Relaxed structures from a DFT study of La on C's site in Si2CN4 (Aea2)

They can include metastable forms and reference structures, such as a clean host or a free molecule. Learned potentials proposed many of the starting structures, and made any amorphous part.

A periodic cell (C11LaN48Si24, charge -1), relaxed in r2SCAN with forces of up to 0.28 eV/Å left:
84
Lattice="10.9346 0 0 5.4673 -6.963 -7.2743 5.4673 6.963 -7.2743" pbc="T T T"
C 16.414 -0.01 -14.325
N 13.506 1.243 -11.966
N 19.297 -1.254 -11.894
C 19.135 -0.061 -11.88
C 13.667 0.053 -11.907
N 13.877 -1.129 -11.766
N 18.92 1.124 -11.782
Si 7.663 -4.087 -9.679
Si 13.154 -4.143 -9.712
Si 10.437 -2.847 -9.731
Si 15.866 -2.795 -9.698
Si 11.444 2.817 -9.731
Si 16.94 2.818 -9.696
Si 8.736 4.134 -9.712
Si 14.198 4.069 -9.687
C 10.943 -0.017 -9.56
N 10.834 -1.218 -9.522
C 16.402 0.011 -9.451
N 11.053 1.184 -9.533
N 16.126 -1.159 -9.414
N 16.679 1.181 -9.423
N 8.93 -3.176 -8.954
N 12.953 3.136 -8.95
N 11.647 -3.807 -8.945
N 17.11 -3.69 -8.943
N 14.372 -3.217 -8.943
N 7.5 3.237 -8.939
N 15.692 3.714 -8.946
N 10.234 3.771 -8.942
Si 11.495 -4.158 -7.265
Si 8.787 -2.766 -7.285
Si 14.178 -2.808 -7.273
Si 7.687 2.824 -7.27
Si 13.101 2.764 -7.271
Si 10.388 4.138 -7.267
Si 5.939 -4.024 -7.202
Si 15.932 4.067 -7.204
N 13.45 -1.282 -7.141
N 8.554 -1.112 -7.09
C 13.44 -0.077 -7.109
C 8.442 0.085 -7.134
N 8.381 1.288 -7.125
N 11.064 -5.774 -7.015
N 13.384 1.122 -7.021
N 10.831 5.754 -7.04
N 5.431 -5.493 -6.786
N 5.512 5.54 -6.818
N 13.028 -3.875 -6.524
N 7.514 -3.594 -6.529
N 10.29 -3.17 -6.52
N 15.726 -2.822 -6.546
N 6.139 2.858 -6.543
N 11.587 3.15 -6.515
N 14.354 3.637 -6.529
N 8.853 3.875 -6.523
Si 7.634 -4.094 -4.905
Si 14.236 4.09 -4.89
Si 13.151 -4.218 -4.845
Si 4.905 -2.756 -4.844
Si 10.409 -2.842 -4.837
Si 6.039 2.753 -4.845
Si 11.463 2.832 -4.83
Si 8.726 4.218 -4.843
C 10.924 -0.001 -4.591
N 10.783 -1.2 -4.542
N 11.06 1.199 -4.521
C 5.478 -0.002 -4.391
N 5.168 -1.163 -4.343
N 5.788 1.16 -4.328
N 11.633 -3.804 -4.104
N 6.154 -3.703 -4.103
N 3.413 -3.222 -4.101
N 8.885 -3.179 -4.101
N 7.536 3.212 -4.102
N 12.993 3.151 -4.097
N 4.789 3.695 -4.107
N 10.25 3.819 -4.106
N 2.944 -1.16 -2.237
C 2.773 0.032 -2.208
C 8.15 -0.043 -2.227
N 8.078 1.164 -2.219
N 8.363 -1.231 -2.128
N 2.478 1.203 -2.083
La 10.903 0.042 -1.048

A periodic cell (C11LaN48Si24, charge +1), relaxed in r2SCAN with forces of up to 0.29 eV/Å left:
84
Lattice="10.9346 0 0 5.4673 -6.963 -7.2743 5.4673 6.963 -7.2743" pbc="T T T"
La 13.217 -0.238 -14.255
C 16.387 0.036 -14.312
N 18.936 1.253 -11.968
C 19.131 0.071 -11.865
N 13.819 -1.269 -11.768
N 19.311 -1.112 -11.699
N 13.478 1.109 -11.677
C 13.675 -0.079 -11.585
Si 7.63 -4.138 -9.744
Si 13.097 -4.135 -9.67
Si 15.892 -2.862 -9.664
Si 10.339 -2.802 -9.67
Si 11.481 2.813 -9.657
Si 16.875 2.855 -9.678
Si 8.734 4.087 -9.719
Si 14.19 4.194 -9.707
N 16.334 -1.219 -9.459
C 16.4 -0.006 -9.464
C 10.89 0.008 -9.383
N 11.122 1.193 -9.355
N 16.456 1.208 -9.435
N 10.664 -1.175 -9.349
N 14.328 -3.132 -8.961
N 15.728 3.945 -8.953
N 17.043 -3.961 -8.947
N 11.575 -3.758 -8.941
N 8.82 -3.214 -8.927
N 7.5 3.16 -8.947
N 13.003 3.202 -8.939
N 10.243 3.793 -8.937
N 5.674 -6.321 -7.382
Si 5.841 -4.622 -7.304
Si 11.438 -4.07 -7.268
Si 14.228 -2.786 -7.274
Si 7.597 2.797 -7.261
Si 13.229 2.917 -7.256
Si 10.399 4.143 -7.265
Si 15.919 4.568 -7.294
Si 8.586 -2.915 -7.248
N 11.168 -5.754 -6.996
N 14.056 -1.104 -7.011
C 7.991 -0.084 -6.991
C 13.836 0.09 -7.006
N 7.869 1.128 -6.988
N 10.51 5.846 -7.018
N 8.099 -1.295 -6.943
N 13.634 1.286 -6.948
N 5.579 6.193 -6.945
N 7.482 -4.132 -6.544
N 12.917 -3.637 -6.52
N 15.687 -3.411 -6.541
N 10.146 -3.207 -6.523
N 11.662 3.252 -6.532
N 6.145 3.414 -6.523
N 8.86 3.781 -6.513
N 14.377 4.03 -6.547
Si 13.101 -4.081 -4.866
Si 4.948 -2.876 -4.907
Si 10.35 -2.812 -4.856
Si 11.491 2.827 -4.871
Si 5.933 2.856 -4.889
Si 7.633 -4.205 -4.806
N 5.343 -1.22 -4.752
C 5.443 -0.011 -4.787
N 5.533 1.198 -4.785
Si 8.729 4.027 -4.793
Si 14.2 4.258 -4.845
C 10.92 0.006 -4.684
N 11.185 1.183 -4.679
N 10.661 -1.17 -4.641
N 6.132 -3.827 -4.075
N 11.593 -3.746 -4.09
N 3.424 -3.162 -4.113
N 8.849 -3.21 -4.105
N 7.469 3.112 -4.093
N 12.978 3.244 -4.124
N 10.245 3.73 -4.081
N 4.753 3.815 -4.074
C 2.794 -0.02 -2.434
N 2.697 1.176 -2.378
N 2.867 -1.211 -2.164
N 8.258 -1.163 -2.237
C 8.142 0.033 -2.173
N 7.998 1.225 -2.051

A periodic cell (C11LaN48Si24, charge +3), relaxed in r2SCAN with forces of up to 0.10 eV/Å left:
84
Lattice="10.9346 0 0 5.4673 -6.963 -7.2743 5.4673 6.963 -7.2743" pbc="T T T"
C 16.386 0.018 -14.312
N 10.845 0.021 -13.754
C 19.114 -0.003 -11.879
N 19.054 1.2 -11.915
N 13.844 -1.214 -11.844
N 19.173 -1.205 -11.792
C 13.684 -0.021 -11.843
N 13.521 1.174 -11.792
Si 7.681 -4.137 -9.702
Si 13.091 -4.079 -9.691
Si 15.871 -2.852 -9.695
Si 10.373 -2.762 -9.681
Si 16.947 2.728 -9.703
Si 11.478 2.822 -9.683
Si 8.747 4.062 -9.694
Si 14.195 4.153 -9.714
N 16.348 -1.258 -9.396
N 10.651 -1.138 -9.372
C 16.402 -0.052 -9.417
C 10.924 0.034 -9.394
N 16.456 1.158 -9.372
N 11.193 1.208 -9.339
N 17.055 -3.933 -8.958
N 15.771 3.855 -8.977
N 11.596 -3.734 -8.942
N 8.865 -3.196 -8.928
N 14.358 -3.195 -8.94
N 7.508 3.133 -8.936
N 12.984 3.265 -8.931
N 10.256 3.802 -8.945
Si 6.007 -4.138 -7.254
Si 11.459 -4.127 -7.274
Si 8.712 -2.835 -7.251
Si 14.193 -2.797 -7.27
Si 13.14 2.843 -7.268
Si 15.861 4.105 -7.252
Si 10.394 4.161 -7.264
N 5.668 -6.04 -7.2
Si 7.675 2.781 -7.249
N 11.112 -5.755 -7.025
N 13.936 -1.151 -7.016
C 8.118 -0.045 -6.984
C 13.745 0.04 -7.049
N 7.943 1.148 -6.963
N 13.562 1.234 -7.018
N 10.717 5.792 -7.011
N 8.283 -1.24 -6.93
N 7.518 -3.884 -6.52
N 12.964 -3.739 -6.521
N 15.697 -3.26 -6.507
N 10.236 -3.168 -6.516
N 6.162 3.225 -6.496
N 11.626 3.191 -6.526
N 8.889 3.756 -6.518
N 14.349 3.855 -6.515
Si 13.152 -4.156 -4.864
Si 10.408 -2.88 -4.85
Si 11.47 2.837 -4.867
Si 7.667 -4.187 -4.818
Si 4.946 -2.822 -4.833
Si 5.964 2.83 -4.813
Si 8.725 4.126 -4.844
Si 14.18 4.178 -4.819
C 10.958 -0.038 -4.713
N 5.325 -1.191 -4.622
C 5.433 0.012 -4.641
N 5.529 1.215 -4.59
N 11.094 1.154 -4.65
N 10.856 -1.237 -4.469
N 6.155 -3.797 -4.087
N 11.626 -3.835 -4.091
N 3.417 -3.168 -4.098
N 8.881 -3.166 -4.101
N 12.985 3.133 -4.1
N 7.499 3.16 -4.095
N 10.237 3.735 -4.087
N 4.767 3.839 -4.085
N 8.679 -1.099 -2.158
C 2.873 -0.026 -2.203
C 8.198 0.038 -2.186
N 2.574 1.141 -2.177
N 2.78 -1.246 -2.126
N 7.924 1.196 -2.134
La 11.154 -0.53 -1.916

A periodic cell (C11LaN48Si24, atomic moments summing to 0.7 μB), relaxed in r2SCAN with forces of up to 0.19 eV/Å left:
84
Lattice="10.9346 0 0 5.4673 -6.963 -7.2743 5.4673 6.963 -7.2743" pbc="T T T"
C 16.498 -0.062 -14.325
La 20.075 0.164 -14.318
N 13.43 1.218 -11.96
C 13.669 0.04 -11.939
N 19.282 -1.26 -11.832
N 13.932 -1.134 -11.845
N 18.995 1.135 -11.766
C 19.106 -0.07 -11.719
Si 7.696 -4.135 -9.66
Si 13.168 -4.145 -9.742
Si 10.459 -2.837 -9.719
Si 15.877 -2.818 -9.7
Si 11.467 2.829 -9.737
Si 16.968 2.784 -9.683
Si 14.229 4.045 -9.72
Si 8.746 4.166 -9.688
C 10.983 -0.012 -9.562
N 11.078 1.191 -9.555
N 10.882 -1.214 -9.521
N 16.056 -1.167 -9.417
C 16.412 -0.017 -9.441
N 16.772 1.131 -9.409
N 11.669 -3.823 -8.952
N 8.945 -3.154 -8.964
N 12.974 3.151 -8.954
N 15.7 3.663 -8.956
N 17.136 -3.694 -8.94
N 14.391 -3.262 -8.931
N 7.531 3.209 -8.945
N 10.259 3.773 -8.948
Si 11.522 -4.184 -7.276
Si 8.825 -2.77 -7.291
Si 14.189 -2.805 -7.279
Si 7.702 2.847 -7.274
Si 13.146 2.766 -7.281
Si 10.44 4.095 -7.274
Si 15.921 4.175 -7.283
Si 6.006 -3.979 -7.238
N 13.495 -1.276 -7.104
C 13.529 -0.067 -7.106
C 8.386 0.065 -7.061
N 13.534 1.136 -7.055
N 16.169 5.777 -7.105
N 11.201 -5.829 -7.025
N 8.61 -1.119 -7.045
N 8.195 1.251 -7.018
N 10.947 5.7 -7.015
N 5.346 -5.39 -6.658
N 13.075 -3.923 -6.519
N 7.555 -3.64 -6.544
N 10.319 -3.22 -6.527
N 15.74 -2.88 -6.542
N 6.173 3.104 -6.547
N 11.623 3.09 -6.518
N 14.354 3.728 -6.527
N 8.909 3.846 -6.533
Si 7.649 -4.104 -4.901
Si 6.057 2.822 -4.875
Si 14.228 4.046 -4.852
Si 8.776 4.204 -4.86
Si 13.167 -4.178 -4.809
Si 10.439 -2.866 -4.844
Si 4.923 -2.728 -4.833
Si 11.476 2.769 -4.828
N 10.828 -1.244 -4.567
C 10.951 -0.044 -4.577
C 5.475 0.041 -4.501
N 5.825 1.192 -4.512
N 11.063 1.157 -4.519
N 5.134 -1.11 -4.403
N 11.643 -3.849 -4.1
N 6.178 -3.667 -4.106
N 3.432 -3.195 -4.089
N 8.918 -3.22 -4.121
N 13.005 3.108 -4.085
N 7.55 3.245 -4.113
N 4.807 3.732 -4.107
N 10.283 3.791 -4.105
C 8.189 -0.056 -2.401
N 8.082 1.149 -2.287
N 2.939 -1.168 -2.161
N 8.367 -1.241 -2.249
C 2.742 0.019 -2.125
N 2.564 1.211 -2.037

A periodic cell (C11LaN48Si24, charge +2, atomic moments summing to 0.6 μB), relaxed in r2SCAN with forces of up to 0.25 eV/Å left:
84
Lattice="10.9346 0 0 5.4673 -6.963 -7.2743 5.4673 6.963 -7.2743" pbc="T T T"
La 13.395 -0.121 -14.267
C 16.412 0.032 -14.317
N 18.945 1.253 -11.978
C 19.126 0.07 -11.871
N 13.786 -1.265 -11.819
N 19.304 -1.114 -11.713
N 13.476 1.11 -11.705
C 13.651 -0.081 -11.593
Si 7.628 -4.145 -9.744
Si 13.095 -4.132 -9.672
Si 15.879 -2.855 -9.672
Si 10.337 -2.798 -9.67
Si 11.481 2.808 -9.655
Si 16.88 2.836 -9.685
Si 8.732 4.067 -9.719
Si 14.184 4.199 -9.705
N 16.35 -1.227 -9.454
C 16.399 -0.012 -9.461
C 10.885 0.008 -9.375
N 11.126 1.191 -9.35
N 16.438 1.202 -9.435
N 10.651 -1.174 -9.343
N 17.028 -3.977 -8.951
N 14.323 -3.124 -8.963
N 15.736 3.945 -8.952
N 11.571 -3.758 -8.945
N 8.815 -3.222 -8.927
N 7.499 3.139 -8.949
N 13.004 3.203 -8.938
N 10.242 3.79 -8.939
Si 5.864 -4.545 -7.304
Si 11.44 -4.062 -7.271
Si 8.593 -2.903 -7.251
Si 14.223 -2.78 -7.277
Si 7.603 2.788 -7.263
Si 13.218 2.905 -7.257
Si 10.4 4.136 -7.268
Si 15.896 4.482 -7.298
N 5.637 -6.32 -7.227
N 5.701 6.248 -7.127
N 11.163 -5.753 -6.999
N 14.073 -1.103 -7.003
C 7.985 -0.086 -6.982
C 13.845 0.09 -7
N 7.862 1.125 -6.97
N 10.507 5.848 -7.025
N 8.091 -1.298 -6.94
N 13.638 1.285 -6.943
N 7.479 -4.136 -6.541
N 12.918 -3.634 -6.522
N 15.688 -3.417 -6.535
N 10.142 -3.214 -6.523
N 11.66 3.251 -6.531
N 6.145 3.415 -6.523
N 8.856 3.787 -6.521
N 14.369 4.029 -6.543
Si 13.099 -4.082 -4.87
Si 4.946 -2.869 -4.894
Si 10.353 -2.811 -4.857
Si 11.482 2.821 -4.872
Si 5.927 2.85 -4.881
Si 7.633 -4.194 -4.793
N 5.348 -1.22 -4.756
C 5.438 -0.01 -4.787
N 5.518 1.2 -4.781
Si 8.721 4.022 -4.801
Si 14.19 4.253 -4.833
C 10.914 0.005 -4.681
N 11.172 1.182 -4.667
N 10.663 -1.173 -4.639
N 6.13 -3.827 -4.073
N 11.59 -3.754 -4.092
N 3.42 -3.162 -4.115
N 8.85 -3.205 -4.101
N 7.465 3.109 -4.096
N 12.973 3.229 -4.12
N 10.24 3.738 -4.086
N 4.751 3.825 -4.077
C 2.761 -0.041 -2.435
N 2.65 1.156 -2.317
N 2.851 -1.227 -2.161
N 8.277 -1.157 -2.218
C 8.151 0.039 -2.167
N 8.008 1.231 -2.046

A periodic cell (C11LaN48Si24, charge -2, atomic moments summing to 0.6 μB), relaxed in r2SCAN with forces of up to 0.25 eV/Å left:
84
Lattice="10.9346 0 0 5.4673 -6.963 -7.2743 5.4673 6.963 -7.2743" pbc="T T T"
C 16.427 0.029 -14.316
N 13.845 -1.126 -11.876
C 13.705 0.073 -11.886
N 18.979 1.149 -11.903
N 13.585 1.271 -11.816
C 19.148 -0.03 -11.566
N 19.359 -1.189 -11.36
Si 7.76 -4.008 -9.76
Si 11.473 2.842 -9.752
Si 13.212 -4.199 -9.713
Si 10.497 -2.8 -9.721
Si 15.937 -2.776 -9.685
N 10.907 1.241 -9.677
Si 16.968 2.884 -9.66
Si 8.777 4.23 -9.716
C 10.932 0.034 -9.6
Si 14.197 4.178 -9.647
N 10.946 -1.168 -9.484
N 16.108 -1.106 -9.397
C 16.419 0.057 -9.425
N 16.723 1.226 -9.397
N 17.214 -3.648 -8.966
N 12.994 3.09 -8.965
N 7.558 3.278 -8.952
N 10.292 3.843 -8.964
N 11.714 -3.753 -8.933
N 14.437 -3.236 -8.943
N 8.994 -3.11 -8.937
N 15.713 3.771 -8.889
N 12.717 0.809 -7.414
Si 6.067 -4.246 -7.308
Si 11.517 -4.113 -7.272
Si 14.279 -2.874 -7.27
Si 8.806 -2.762 -7.27
Si 13.053 2.492 -7.317
Si 7.728 2.899 -7.282
Si 10.467 4.164 -7.283
N 5.634 -5.805 -7.167
C 13.272 -0.241 -7.192
La 14.626 -6.632 -7.132
C 8.325 0.077 -7.071
N 8.194 1.276 -7.097
Si 15.639 3.786 -7.145
N 11.067 -5.731 -7.011
N 8.467 -1.12 -6.997
N 10.881 5.791 -7.003
N 13.786 -1.301 -6.924
N 13.077 -3.913 -6.521
N 7.594 -3.724 -6.535
N 10.34 -3.106 -6.506
N 15.8 -3.13 -6.546
N 6.233 3.195 -6.519
N 11.65 3.181 -6.536
N 8.943 3.868 -6.529
N 14.439 2.765 -6.43
N 15.074 5.152 -6.329
Si 14.385 4.175 -5.043
Si 7.729 -4.069 -4.868
Si 4.973 -2.783 -4.884
Si 13.172 -4.169 -4.802
Si 10.454 -2.742 -4.821
Si 6.099 2.821 -4.845
Si 11.553 2.913 -4.837
Si 8.791 4.214 -4.845
N 10.887 -1.124 -4.571
C 5.551 0.008 -4.611
C 11.006 0.081 -4.576
N 5.88 1.163 -4.616
N 5.223 -1.151 -4.546
N 11.14 1.279 -4.53
N 6.218 -3.692 -4.122
N 11.659 -3.743 -4.075
N 3.468 -3.187 -4.102
N 8.935 -3.097 -4.081
N 7.611 3.209 -4.101
N 13.056 3.317 -4.149
N 4.854 3.695 -4.066
N 10.317 3.888 -4.107
C 8.141 -0.049 -2.604
C 2.821 0.105 -2.275
N 2.702 1.302 -2.295
N 2.96 -1.099 -2.218
N 8.044 1.141 -2.094
N 8.395 -1.162 -1.994

A periodic cell (C11LaN48Si24, charge +2, atomic moments summing to 0.6 μB), relaxed in r2SCAN with forces of up to 0.23 eV/Å left:
84
Lattice="10.9346 0 0 5.4673 -6.963 -7.2743 5.4673 6.963 -7.2743" pbc="T T T"
C 16.411 0.007 -14.295
N 13.893 -1.23 -11.856
N 19.008 1.247 -11.928
C 13.691 -0.046 -11.803
C 19.102 0.051 -11.832
N 19.188 -1.145 -11.677
N 13.497 1.141 -11.686
Si 7.674 -4.159 -9.692
Si 13.061 -4.059 -9.674
Si 8.766 4.064 -9.666
Si 14.236 4.189 -9.695
Si 15.892 -2.889 -9.646
Si 10.332 -2.745 -9.641
Si 11.52 2.831 -9.64
Si 16.924 2.786 -9.649
N 16.377 -1.268 -9.375
C 16.414 -0.052 -9.405
N 16.45 1.167 -9.387
N 10.609 -1.116 -9.328
C 10.927 0.047 -9.345
N 11.245 1.21 -9.288
N 17.023 -4.088 -8.934
N 11.57 -3.704 -8.918
N 8.811 -3.179 -8.904
N 14.347 -3.19 -8.922
N 7.529 3.119 -8.92
N 13.035 3.287 -8.907
N 10.277 3.79 -8.919
N 15.816 3.997 -8.941
N 5.581 -6.35 -7.338
Si 11.434 -4.122 -7.259
Si 5.924 -4.509 -7.201
Si 8.604 -2.888 -7.219
Si 14.22 -2.798 -7.242
Si 7.639 2.803 -7.22
Si 13.251 2.915 -7.235
Si 10.426 4.141 -7.24
Si 15.937 4.506 -7.199
N 11.159 -5.769 -7.017
N 14.054 -1.114 -7.009
C 7.995 -0.068 -6.951
C 13.866 0.086 -7.023
N 13.693 1.287 -6.981
N 10.728 5.782 -6.989
N 5.357 6.288 -6.959
N 8.175 -1.269 -6.903
N 7.802 1.13 -6.932
N 7.46 -4.014 -6.504
N 12.919 -3.661 -6.495
N 15.69 -3.4 -6.496
N 10.153 -3.241 -6.516
N 11.694 3.21 -6.513
N 6.17 3.421 -6.487
N 8.932 3.694 -6.49
N 14.398 4.025 -6.502
Si 10.371 -2.895 -4.872
Si 4.965 -2.845 -4.853
C 10.945 -0.021 -4.879
Si 11.494 2.846 -4.862
Si 7.656 -4.23 -4.793
Si 13.135 -4.097 -4.842
Si 5.946 2.887 -4.844
Si 8.742 4.1 -4.824
Si 14.184 4.25 -4.793
N 5.345 -1.185 -4.723
N 10.78 -1.214 -4.737
C 5.439 0.026 -4.745
N 5.527 1.236 -4.72
N 11.15 1.153 -4.648
N 11.615 -3.768 -4.055
N 8.876 -3.189 -4.082
N 3.43 -3.142 -4.078
N 7.482 3.175 -4.079
N 12.988 3.179 -4.084
N 10.249 3.709 -4.053
N 6.163 -3.795 -4.047
N 4.754 3.856 -4.046
N 8.631 -1.058 -2.256
N 2.684 1.142 -2.274
C 2.935 -0.034 -2.196
C 8.142 0.068 -2.212
N 2.821 -1.245 -2.071
La 11.147 -0.296 -2.129
N 7.842 1.218 -2.117

A periodic cell (C11LaN48Si24, charge +2, atomic moments summing to 0.7 μB), relaxed in r2SCAN with forces of up to 0.32 eV/Å left:
84
Lattice="10.9346 0 0 5.4673 -6.963 -7.2743 5.4673 6.963 -7.2743" pbc="T T T"
C 16.376 0.004 -14.312
N 13.726 -1.261 -11.989
La 11.093 -0.2 -11.991
N 18.842 1.252 -11.962
C 13.826 -0.051 -11.918
C 19.076 0.084 -11.91
N 19.528 -1.053 -11.791
N 13.554 1.123 -11.779
N 11.594 3.007 -11.406
Si 7.643 -4.192 -9.764
Si 13.128 -4.143 -9.72
Si 10.354 -2.874 -9.668
Si 15.887 -2.833 -9.719
Si 11.503 2.83 -9.674
Si 16.892 2.862 -9.727
Si 8.735 4.13 -9.73
Si 14.196 4.202 -9.747
N 16.352 -1.202 -9.489
C 16.395 0.013 -9.513
N 16.435 1.226 -9.511
N 10.748 -1.213 -9.362
N 11.12 1.164 -9.373
C 10.919 -0.019 -9.231
N 17.032 -3.955 -9.001
N 11.591 -3.82 -8.981
N 8.823 -3.204 -8.981
N 14.329 -3.111 -9.004
N 7.514 3.132 -9.006
N 13.033 3.172 -8.984
N 10.267 3.786 -8.988
N 15.743 3.958 -8.996
Si 5.922 -4.517 -7.355
Si 15.926 4.511 -7.355
Si 11.422 -4.136 -7.292
Si 8.605 -2.889 -7.3
Si 14.228 -2.803 -7.312
Si 7.623 2.8 -7.321
Si 13.243 2.883 -7.293
Si 10.423 4.136 -7.304
N 11.126 -5.772 -6.99
N 8.135 -1.275 -7.021
N 14.092 -1.127 -7.007
C 7.961 -0.075 -7.048
C 13.885 0.069 -7.023
N 7.768 1.124 -7.032
N 13.693 1.267 -6.993
N 10.682 5.78 -7.004
N 5.363 6.265 -6.991
N 5.598 -6.315 -6.895
N 7.455 -4.023 -6.582
N 12.92 -3.663 -6.563
N 15.685 -3.45 -6.566
N 10.16 -3.184 -6.575
N 11.69 3.206 -6.576
N 6.165 3.428 -6.562
N 8.927 3.663 -6.566
N 14.395 4.017 -6.581
Si 7.684 -4.19 -4.882
Si 13.077 -4.02 -4.898
Si 4.961 -2.892 -4.932
Si 10.348 -2.769 -4.912
Si 5.968 2.83 -4.935
Si 11.496 2.839 -4.907
Si 8.747 4.029 -4.904
Si 14.203 4.223 -4.882
N 5.413 -1.246 -4.773
C 5.467 -0.03 -4.793
N 5.519 1.188 -4.78
N 10.639 -1.132 -4.694
C 10.922 0.039 -4.688
N 11.203 1.21 -4.631
N 11.583 -3.702 -4.131
N 3.44 -3.179 -4.14
N 8.846 -3.173 -4.149
N 7.488 3.135 -4.139
N 12.993 3.264 -4.145
N 10.255 3.782 -4.138
N 4.819 3.905 -4.129
C 2.757 -0.03 -2.268
N 2.648 1.168 -2.326
N 2.876 -1.225 -2.152
N 8.237 -1.173 -2.229
C 8.171 0.03 -2.207
N 8.098 1.23 -2.116

A periodic cell (C11LaN48Si24, charge +1), relaxed in r2SCAN with forces of up to 0.18 eV/Å left:
84
Lattice="10.9346 0 0 5.4673 -6.963 -7.2743 5.4673 6.963 -7.2743" pbc="T T T"
C 16.411 -0.005 -14.312
La 10.825 0.095 -12.133
N 13.969 -1.237 -11.898
C 13.738 -0.064 -11.887
C 18.985 0.044 -11.874
N 18.98 1.25 -11.909
N 19.285 -1.13 -11.778
N 13.307 1.078 -11.804
Si 7.653 -4.196 -9.717
Si 13.118 -4.126 -9.717
Si 15.902 -2.867 -9.694
Si 10.353 -2.828 -9.667
Si 11.51 2.854 -9.672
Si 16.899 2.854 -9.686
Si 8.742 4.132 -9.709
Si 14.221 4.187 -9.728
N 16.348 -1.22 -9.489
C 16.397 -0.006 -9.494
N 16.446 1.209 -9.472
N 10.734 -1.177 -9.36
N 11.123 1.2 -9.39
C 10.937 0.01 -9.28
N 17.045 -3.96 -8.97
N 11.59 -3.782 -8.969
N 8.826 -3.168 -8.968
N 14.34 -3.141 -8.984
N 7.528 3.129 -8.983
N 13.037 3.183 -8.966
N 10.271 3.792 -8.965
N 15.761 3.964 -8.968
Si 5.902 -4.571 -7.323
Si 11.426 -4.133 -7.287
Si 8.61 -2.877 -7.277
Si 14.235 -2.825 -7.294
Si 7.629 2.827 -7.289
Si 13.259 2.881 -7.282
Si 10.445 4.126 -7.282
Si 15.968 4.591 -7.317
N 5.287 -6.201 -7.006
N 11.128 -5.774 -6.993
N 8.189 -1.246 -6.994
N 14.045 -1.15 -7.006
C 8.004 -0.047 -7.019
C 13.862 0.05 -7.036
N 7.802 1.149 -6.997
N 13.691 1.25 -7.019
N 10.763 5.765 -7.005
N 5.624 6.226 -6.96
N 7.461 -3.988 -6.571
N 10.17 -3.192 -6.559
N 11.7 3.177 -6.556
N 6.168 3.431 -6.551
N 14.404 3.995 -6.568
N 12.927 -3.69 -6.543
N 15.698 -3.412 -6.548
N 8.944 3.685 -6.542
Si 7.656 -4.203 -4.881
Si 13.103 -4.046 -4.875
Si 4.955 -2.842 -4.925
Si 10.358 -2.829 -4.886
Si 11.511 2.78 -4.889
Si 5.97 2.891 -4.923
Si 8.783 4.045 -4.875
Si 14.181 4.182 -4.878
N 5.38 -1.188 -4.762
C 5.455 0.026 -4.771
C 10.931 -0.026 -4.664
N 11.213 1.143 -4.659
N 5.53 1.241 -4.742
N 10.647 -1.196 -4.62
N 6.118 -3.884 -4.119
N 11.596 -3.764 -4.109
N 8.865 -3.25 -4.12
N 3.437 -3.153 -4.124
N 7.487 3.193 -4.124
N 13.011 3.181 -4.123
N 10.279 3.713 -4.106
N 4.8 3.939 -4.12
N 8.261 -1.178 -2.268
C 2.773 -0.025 -2.202
C 8.154 0.023 -2.249
N 2.68 1.177 -2.206
N 8.017 1.218 -2.183
N 2.892 -1.221 -2.146

A periodic cell (C11LaN48Si24, atomic moments summing to 0.7 μB), relaxed in r2SCAN with forces of up to 0.32 eV/Å left:
84
Lattice="10.9346 0 0 5.4673 -6.963 -7.2743 5.4673 6.963 -7.2743" pbc="T T T"
C 16.396 0.006 -14.358
La 10.965 -0.021 -12.511
N 19.398 -1.181 -11.953
C 13.787 0.029 -11.913
C 19.038 -0.022 -11.92
N 13.467 1.198 -11.947
N 13.915 -1.167 -11.835
N 18.852 1.164 -11.838
Si 7.663 -4.156 -9.734
Si 13.164 -4.135 -9.738
Si 10.409 -2.853 -9.737
Si 15.893 -2.825 -9.734
Si 11.469 2.848 -9.734
Si 16.919 2.828 -9.739
Si 8.714 4.134 -9.741
Si 14.213 4.159 -9.729
N 10.782 -1.199 -9.5
N 16.296 -1.2 -9.502
C 10.938 -0.002 -9.452
C 16.41 0 -9.53
N 11.095 1.195 -9.488
N 16.523 1.2 -9.515
N 11.64 -3.786 -8.987
N 17.096 -3.792 -8.991
N 8.896 -3.185 -9.001
N 14.364 -3.147 -8.992
N 7.511 3.152 -8.994
N 12.981 3.182 -9.001
N 10.237 3.785 -8.989
N 15.712 3.783 -8.991
Si 5.926 -4.164 -7.299
Si 11.477 -4.143 -7.31
Si 8.729 -2.824 -7.324
Si 14.2 -2.789 -7.312
Si 7.679 2.788 -7.315
Si 13.145 2.828 -7.323
Si 15.956 4.148 -7.301
Si 10.395 4.15 -7.314
N 8.364 -1.199 -7.069
N 13.653 -1.205 -7.073
C 8.291 0.003 -7.107
C 13.587 -0.001 -7.096
N 8.244 1.208 -7.092
N 13.493 1.199 -7.065
N 10.78 5.774 -7.055
N 11.076 -5.761 -7.04
N 5.268 -5.613 -6.852
N 5.703 5.589 -6.867
N 7.502 -3.766 -6.586
N 13.002 -3.809 -6.569
N 10.254 -3.169 -6.574
N 15.745 -2.978 -6.583
N 6.133 2.957 -6.582
N 11.623 3.188 -6.573
N 8.872 3.811 -6.568
N 14.377 3.764 -6.587
Si 7.665 -4.096 -4.923
Si 13.112 -4.135 -4.892
Si 4.927 -2.786 -4.891
Si 10.393 -2.802 -4.896
Si 6.019 2.771 -4.888
Si 11.482 2.823 -4.896
Si 8.757 4.137 -4.891
Si 14.22 4.104 -4.925
C 10.936 0.011 -4.656
N 10.739 -1.176 -4.635
N 11.133 1.199 -4.625
N 5.299 -1.199 -4.454
C 5.474 -0.007 -4.49
N 5.65 1.186 -4.44
N 6.135 -3.816 -4.156
N 4.812 3.804 -4.157
N 11.611 -3.763 -4.145
N 3.426 -3.223 -4.141
N 8.879 -3.168 -4.142
N 7.52 3.211 -4.14
N 12.994 3.192 -4.142
N 10.263 3.784 -4.144
C 2.724 -0.011 -2.25
N 2.869 -1.207 -2.241
N 8.339 -1.188 -2.191
C 8.223 0.011 -2.232
N 2.603 1.189 -2.222
N 8.082 1.208 -2.233
